Computed values

BaAg2SiS4 [I222] by SCAN0 => calculated Eg 2.90 eV; vs experiment: BaAg2SiS4 (I-42m): band gap 2.2 eV (powder, diffuse reflectance)